Simulation summary

We ran r2SCAN+rVV10 on BeICl [I212121] and found that its ρ is 3.52 g/cm³, its energy relative to the most stable decomposition products is 35 meV atom⁻¹ and its cohesive energy per atom is 3.36 eV/atom.
We ran r2SCAN meta-GGA on YbAg8 [I4_1/amd] and found that its volume is 19.3 Å³ per atom.
We ran r2SCAN+rVV10 on Li2ZnI4 [Pmn2_1] and found that its volume is 34.1 Å³ per atom. Experiment gives Li2ZnI4 (Pnma) a volume of 31.79 Å³/atom (diffraction).
We ran HSE06 hybrid DFT on Br4Cl3F [Amm2] and found that its computed min. direct gap is 2.87 eV.